Simulation summary

| formula | space group | functional | remark | formation energy per atom [eV/atom] | observed |
|---|---|---|---|---|---|
| Ti$_{3}$N$_{4}$ | No. 166 | PET-OMat-S (machine-learned potential) | - | -1.3 | - |
| MnTe$_{2}$ | No. 164 | rVV10 | - | -0.2 | MnTe2 (Pa-3): formation enthalpy = -124.7 kJ/mol (powder, 298 K, EMF with liquid electrolyte) |
| NiCu$_{3}$ | No. 65 | TM | - | 0.0 | - |
| Cd$_{3}$Se$_{2}$Te | No. 5 | PET-OMat-S+D3(BJ) (machine-learned potential) | - | -0.4 | - |
| Cd$_{5}$SSe$_{2}$Te$_{2}$ | No. 107 | HSE06 | doubtful: it includes the strain energy of another functional's geometry | -0.5 | - |
| Zr$_{2}$TiRh | No. 123 | r²SCAN | - | -0.4 | - |
| NaBaYWO$_{6}$ | No. 216 | BLYP | doubtful: it includes the strain energy of another functional's geometry | -2.8 | - |
| Mg$_{3}$ZnO$_{4}$ | No. 187 | revTPSS | - | -2.4 | - |
| Rb3KS2 | P-4m2 | WC | - | -1.1 | - |
| Sc$_{2}$HfNbGe$_{2}$ | No. 115 | HSE06 | - | -0.7 | - |
| BaSrCdAs2 | Cmc21 | optB88-vdW | doubtful: it includes the strain energy of another functional's geometry | -1.1 | - |
| CaAgSi$_{3}$ | No. 107 | optB86b-vdW | - | -0.2 | - |
| ZrOsSi | P-62m | r²SCAN+SOC | doubtful: it includes the strain energy of another functional's geometry | -0.9 | - |
| NbNiAl | No. 216 | r²SCAN | - | -0.4 | - |
| LiCa$_{2}$AsO | No. 123 | PBEsol | - | -1.8 | - |
| WCu$_{4}$ | No. 87 | MACE-MPA-0 (machine-learned potential) | doubtful: it relaxed to a cell whose proportions differ from the given one's by over 8% | 0.3 | - |
| MnNiPdO6 | P312 | r²SCAN+rVV10 | - | -1.1 | - |
| CdCu4 | I4/m | r²SCAN+SOC | doubtful: it includes the strain energy of another functional's geometry | 0.1 | - |
| Mn$_{2}$FeCoHfZrSi$_{4}$ | No. 3 | PET-OMat-S (machine-learned potential) | - | -0.6 | - |
| Ti$_{2}$HfC | No. 194 | r²SCAN | - | -0.5 | - |
| Ti$_{2}$MoCu$_{6}$ | No. 191 | HSE06 | doubtful: it includes the strain energy of another functional's geometry | 0.1 | - |
| Hf$_{3}$MoRu$_{2}$ | No. 123 | r²SCAN | - | -0.6 | - |
| KNa2Sc3Se6 | Cm | PET-OMat-S (machine-learned potential) | - | -1.6 | - |
| Cd2HgSeTe2 | C2 | LAK | doubtful: it includes the strain energy of another functional's geometry | -0.4 | - |
| WTi2S5Te | P3m1 | rVV10 | - | -1.0 | - |
| IrNi$_{2}$Ag | No. 166 | PET-OMat-S (machine-learned potential) | - | 0.1 | - |
| MoCo$_{5}$ | No. 189 | mBEEF | doubtful | 0.1 | - |
| Hf$_{2}$SiC | No. 194 | HSE06 | - | -0.9 | - |
| LiScSeTe | No. 160 | r²SCAN | - | -1.6 | - |
| Ba$_{2}$TiOS$_{3}$ | No. 71 | r²SCAN+D3(BJ) | - | -2.5 | - |
| AgCu$_{2}$Al$_{2}$ | No. 8 | r²SCAN+rVV10+SOC | - | -0.1 | - |
| Ca2AuSi | Fm-3m | vdW-DF-cx | - | -0.6 | - |